DFT results

B2 IrAl (Pm-3m) was studied in r2SCAN+D3, where its cell length a equals 2.980 Å. Measurements on it find a = 2.987 Å (B2, Ir-rich, nominal 49 at.% Al, powder metallurgy alloy, XRD).

Within BEEF-vdW, Li3Al2 (R-3m) is found to have a cell length a of 4.443 Å and a c-axis lattice parameter of 13.975 Å. When Li3Al2 (R-3m) is measured, a = 4.482, c = 14.18 Å (powder X-ray diffraction).

BeAl2O4 (Pnma) was studied in r2SCAN0, where its cell length a equals 9.338 Å, its cell length b equals 5.436 Å and its c-axis lattice parameter equals 4.395 Å. Experiment gives BeAl2O4 (Pnma) a = 9.402, b = 5.475, c = 4.426 Å (diffraction, on the paper's own axes).

ilmenite-type nickel titanate was studied in AM05, where its cell length a equals 5.000 Å and its c-axis lattice parameter equals 13.565 Å. As measured, it has a = 5.039, c = 13.811 Å (ilmenite type).